[TM] MgZrIrIn (F-43m): cell volume per atom = 17.7 Å^3/atom
[optB88-vdW] BaAu2Si (Pmmn): cell volume per atom = 25.3 Å^3/atom
[HSEsol] Mg2SeTe (R-3m), -1.6% biaxial strain in the (0001) plane: calculated electronic band gap = 0.98 eV
[GGA-PBEsol] Ga2Al3Sb5 (R3m) (remark: without LO-TO splitting): top zone-centre optical mode = 324 cm-1
[PET-OMAD-S (machine-learned potential)] BaSrMg4Ag6 (P6/mmm), +4.5% biaxial strain in the (10-10) plane: strain energy = 20.61 meV/atom, average in-plane stress (tensile positive) = 3.115 GPa
[PET-MAD-S 1.6 (machine-learned potential)] Na2CdThTe4 (P2/m): bulk modulus = 29 GPa
[GGA-PBEsol] Fr2Mn2BrCl5 (Amm2), +0.8% uniaxial strain parallel to [100] (remark: not the ground state): lowest zone-center optical phonon frequency (negative if imaginary) = 22.43 cm-1
[LDA] Ba2LaRuO6 (R-3) (remark: not the ground state): maximum site-projected spin moment = 1.837 μ_B [experiment: Ba2LaRuO6 (P-1): ordered moment 1.96 μB (powder, for Ru, neutron diffraction)]
[r2SCAN+rVV10] GaPOS3 (P1): cell volume per atom = 20.4 Å^3/atom
[HSE06+D3] CuCN (P6mm): ρ_calc = 2.753 g cm⁻³, mean nearest-neighbour (NN) spacing = 1.378 angstrom, cell parameter a = 3.602 angstrom, cell length c = 4.808 angstrom, ⟨d_NN⟩ (Cu site, 2-fold coordination) = 1.825 angstrom [experiment: CuCN (monoclinic): density 2.9 g/cm³]
[r²SCAN] Pb6ZnTe7 (I4/mmm): formation energy from the elements = -0.44 eV atom⁻¹
[MACE-MPA-0 (machine-learned potential)] Ag5Pt (Pmmm): formation energy from the elements = 0.00 eV atom⁻¹